Simulation summary

formula & space group & case & theory & remark & result & lab value \\
\hline
Mg2RhAu & Fm-3m & neutral Rh-on-Au antisite, 32-atom cell, from the pure elements & r2SCAN+SOC & doubtful: it includes the strain energy of another functional's geometry & formation energy E$_f$ -0.15 eV & - \\
TaRh$_3$ & P6$_3$/mmc & - & HSE & - & cell volume per atom 14.2 Å³ per atom & TaRh3 (Pm-3m): volume 14.38 Å³/atom (diffraction) \\
MgCdZn3O5 & Cm & - & r²SCAN & - & calculated max. energy gap near E$_F$ 1.200 eV; calculated energy separation between the highest filled and lowest empty states 1.200 eV & - \\
(11$\bar{2}$0)-oriented FrPbCO$_3$F surface & P$\bar{6}$m2 & 8.1 Å film & GGA-PBEsol & doubtful: the cell isn't fully relaxed & EA 2.18 eV & - \\
SrHf$_3$N$_4$ & P6$_3$/mmc & neutral interstitial N (N$_{i}$), 48-atom cell, from the pure elements & r²SCAN & - & formation energy E$_f$ 2.09 eV & - \\
(11$\bar{2}$0)-oriented BaAu$_6$Ge surface & R$\bar{3}$m & 10.2 Å film & TM & doubtful: it includes the strain energy of another functional's geometry & surface energy σ 0.97 J m⁻² & - \\
In$_2$Ga$_3$P$_4$As & Cm & - & GGA-PBEsol & - & bulk modulus K 74 GPa & - \\
Nb$_4$ZnSnC$_2$ & P$\bar{6}$m2 & Cd atom occupying a Zn lattice site (CdZn), 1 in 4 & PET-OMat-S (machine-learned potential) & - & ΔE$_{sub}$ 0.25 eV & - \\
Sn$_2$SSe$_3$ & P2/m & - & DFT-LDA & doubtful: it includes the strain energy of another functional's geometry & enthalpy of formation -0.37 eV/atom & - \\
Fe3Al & Fm-3m & Pt substituting for Al, 1 in 8 & r²SCAN & - & electronic density of states near the Fermi level (within about 0.4 eV) 0.711 states/eV per atom; spin polarization P close to the Fermi level -54.73 %; total spin moment per cell 62.13 μ_B; largest single-site spin moment (m$_{max}$) 2.800 μ_B & - \\
(1 1 0)-oriented RuNiCuAl$_2$ surface & I4mm & 8.4 Å film & r²SCAN & - & surface energy σ 1.99 J m⁻² & - \\
(11$\bar{2}$0)-oriented SrMg$_2$Rh surface & R3m & 6.9 Å film & PBEsol+DMFT & - & maximum long-time d-shell magnetic moment in the paramagnetic phase 0.032 μ_B; maximum instantaneous local moment of a d shell 0.855 μ_B; QP mass enhancement 1.026 & - \\